Within PBEsol, Sc2GeSe [P3m1] (lattice parameters set to Sc2GeTe values) is found to have a density of states within about 0.2 eV of the Fermi level of 0.581 states/eV per atom.

Within revM06, anatase TiO2 [I4_1/amd] (uniaxial strain ε = -1.5% along [100]) is found to have a computed smallest direct gap of 6.178 eV and a median energy of the optical transitions of 9.993 eV. Experiment gives unstrained TiO2 (anatase, I41/amd) a smallest direct gap of 3.98 eV (experiment quoted from earlier work).

Within PET-OMat-S (machine-learned potential), Li3SbO4 [I4/mmm] is found to have a shear modulus (Hill average) of 79.06 GPa, a Young's modulus (Hill average) of 185.8 GPa, an elastic constant C11 of 264.9 GPa, an elastic constant C12 of 71.16 GPa, an elastic constant C13 of 48.28 GPa and an elastic constant C33 of 98.58 GPa.

SiP2O7 [P6_3/m] (+2% (0001) biaxial strain, out-of-plane dimension fixed) was studied in revTPSS, where its electron effective mass equals 0.53 m_e.